With r2SCAN, we obtain for RhAsSe in #198 a lattice parameter a of 5.969 Å, a mass per unit volume of 8.021 g/cm3 and an average nearest-neighbor distance of 2.442 Å. In experiments on RhAsSe (pyrite type, Pa-3), the density is 8.16 g/cm³ (298 K, X-ray density). With PBEsol, we obtain for MoPt in #129 a phonon-induced electrical resistivity parallel to the basal plane at 300 K of 8.349 μΩ cm, a phonon-limited electrical resistivity ρc at 300 K of 21.03 μΩ cm, an electron-phonon coupling constant λ of 0.392 and an electronic mean free path ℓ at 300 K of 9.619 nm. Calculations on ordered In₂S₀.₅Se₁.₅Te in #160 with r2SCAN+D3(BJ) yield a formation energy of -0.56 eV atom⁻¹. With vdW-DF-cx+U, we obtain for ZrMoWO8 in P3m1 a volume of 16.3 Å3/atom. With HSE06, we obtain for Nb₂Pt in #140 (at p = 6 GPa) a D(E) averaged from about 0.2 eV below to about 0.2 eV above EF of 0.662 states/eV per atom. Calculations on LaSbAs₂O₈ in #82 with HSE06 yield a maximum zone-centre vibrational frequency of the computational cell of 832.4 cm-1. Calculations on BaZnO₂ in #63 (+2% isotropic strain within the (010) plane) with PBEsol yield an elastic strain energy of 5.950 meV atom⁻¹ and an average in-plane stress (tensile positive) of 3.256 GPa. Calculations on RhAuSn₂ in #164 with HSE12 (remark: doubtful) yield a mean Fermi velocity ⟨vF⟩ of 11.41 10⁵ m/s. With vdW-DF2, we obtain for Ba₆Sn₂PbGe₃ in #5 a D(E) averaged from about 0.4 eV below to about 0.4 eV above EF of 0.476 states/eV per atom. Calculations on NaBeBi in #194 with BEEF-vdW yield a c13 of 5.88 GPa, a c33 of 31.85 GPa, a c44 of 8.68 GPa, a Poisson's ratio (Voigt–Reuss–Hill average) of 0.227, a longitudinal sound speed in the polycrystalline material of 3.247 km/s and an isotropic aggregate VS of 1.930 km/s. Calculations on ScFeAu₄ in #123 with PBEsol+DMFT yield a highest long-lived on-site d-electron moment in the paramagnetic (PM) phase of 2.758 μ_B and an instantaneous d-shell moment (maximum over sites) of 2.867 μ_B. Calculations on AsSI in #11 with PBEsol+D3 yield a volume of 27.7 Å3/atom. With AM05, we obtain for Na₃BaCa₂P₂Sb in #38 (remark: doubtful) a CBM effective mass of 0.47 m0. Calculations on Ca₂LaNi in #99 with r2SCAN yield a basal-plane ρλ of 19.50 10⁻¹⁶ Ω m² and a ρλ along the c-axis of 24.58 10⁻¹⁶ Ω m². With LDA+SOC, we obtain for PtNi in #166 (+0.5% isotropic strain within the (112̄0) plane) a magnetization M of 0.44 μ_B/atom. In the lab, unstrained Ni0.5Pt0.5 (alloy, Fm-3m) shows a saturation moment per atom of 0.22 μB (average moment per atom). Calculations on In₂B₄N₃P₃ in #21 with PET-OMAD-S (machine-learned potential) (remark: without LO-TO splitting) yield a highest phonon wavenumber at q = 0 (without LO–TO splitting) of 1015 cm-1.